Computed values

Q: What does PET-OMat-S (machine-learned potential) give for intermetallic RhCu₄Al₅ in P4/mmm?
A: The heat of formation is -0.36 eV per atom.

Q: What does r²SCAN give for Ga4As3P in P-43m?
A: The V/N is 22.1 Å³/atom.

Q: What does PBEsol give for InAlB₂N₄ in I-42m?
A: The compression modulus is 240 GPa.

Task: estimate the r²SCAN result for intermetallic CaLa₂Ga₃ in P4/mmm (uniaxial [001] strain of -2.4%) (remark: without LO-TO splitting).
Answer: highest Γ-point phonon frequency 186 cm⁻¹

Task: estimate the PET-MAD-S 1.6 (machine-learned potential) result for WS₂O in P6/mmm.
Answer: V/N 22.3 Å³/atom

Task: estimate the MACE-MPA-0 (machine-learned potential) result for RbLiBr₂ (rubidium lithium bromide) in Immm (P = 3 GPa).
Answer: V/N 28.6 Å³/atom
Experiment gives RbLiBr2 (Cmcm) at ambient pressure a volume of 31.56 Å³/atom (diffraction).

Task: estimate the TASK result for CdZn4O5 in R3m.
Answer: calculated E_g 1.27 eV

Task: estimate the LDA result for aluminum orthoniobate (AlNbO₄) in P2/c.
Answer: electron effective mass m* 1.36 m₀

Q: What does PBEsol give for Nb₆CN₅ in Amm2?
A: The V/N is 11.4 Å³/atom.

Q: What does r²SCAN give for Ta3Mn3Ir3AlTl2 in Imm2?
A: The V/N is 15.3 Å³/atom.

Q: What does LAK give for intermetallic CaAgLaGa in F-43m?
A: The heat of formation is -0.44 eV per atom.

Task: estimate the r2SCAN+D3(BJ) result for GeBiTe₂Se in C2 ((001)-plane biaxial strain: -0.5%).
Answer: lowest zone-center optical phonon frequency (negative if imaginary) 25.51 cm⁻¹

Task: estimate the HISS result for Y6Co4NiPd in I4/mmm (+1.2% uniaxial strain along [100]).
Answer: density of electronic states g(E) within roughly 0.4 eV on either side of the Fermi level 0.454 states/eV per atom, spin polarization near the Fermi level 15.00 %, maximum local spin moment 1.632 μ_B, ΔE vs. the undeformed cell 1.203 meV per atom and σ (uniaxial, tension positive) 1.379 GPa

Task: estimate the PBEsol result for Zn₂STe in P-4m2 (uniaxial [001] strain of +1.6%).
Answer: ΔE vs. the undeformed cell 0.727 meV per atom and σ (uniaxial, tension positive) 0.801 GPa

Q: What does PBEsol give for tetragonal yttrium dicarbide in I4/mmm?
A: The lowest zone-center optical phonon frequency (negative if imaginary) is 339.7 cm⁻¹.

Task: estimate the vdW-DF3-opt2 result for Hg2GeTe4 in I-4.
Answer: heat of formation -0.06 eV per atom

Q: What does revTPSS give for CdPbSb2 in I-42d?
A: The calculated E_g is 0.00 eV.

Task: estimate the DD-r2SCANH result for CdPSe₃ in R-3.
Answer: calculated E_g 2.48 eV
When it is measured, the band gap is 2.28 eV (rhombohedral).

Task: estimate the PET-MAD-S 1.6 (machine-learned potential) result for strontium metasilicate (SrSiO₃) in Pm-3m (uniaxial [110] strain of -1.6%).
Answer: V/N 9.7 Å³/atom
As measured, unstrained SrSiO3 (C2/c) has a volume of 14.92 Å³/atom (293 K, diffraction).

Q: What does PBEsol give for intermetallic MgGa₅ in P-62m?
A: The V/N is 18.1 Å³/atom.

Task: estimate the MVS result for W2Rh3Zn in P4/mmm.
Answer: density of electronic states g(E) within roughly 0.2 eV on either side of the Fermi level 0.504 states/eV per atom

Q: What does PBEsol give for Ba3SrGa4Si4 in P-6m2 (-2.25% uniaxial strain along [0001], other dimensions held)?
A: The density of electronic states g(E) within roughly 0.4 eV on either side of the Fermi level is 0.460 states/eV per atom, the ΔE vs. the undeformed cell is 3.451 meV per atom and the σ (uniaxial, tension positive) is -2.001 GPa.

Q: What does vdW-DF3-opt2 give for intermetallic Ti₂Ni₂InBi in I-42d?
A: The harmonic average of the effective mass of holes over crystal directions is 0.917 m₀.

Q: What does SevenNet-0 (machine-learned potential) give for TlHHfF₆ in P1?
A: The G_Hill is 3.89 GPa, the isotropic Young's modulus in the Voigt–Reuss–Hill (VRH) scheme is 10.28 GPa, the Voigt-Reuss-Hill Poisson ratio ν_VRH is 0.322, the longitudinal sound velocity v_l (polycrystalline) is 1.725 km/s, the polycrystalline transverse sound velocity is 0.884 km/s and the θ_D^el is 111.5 K.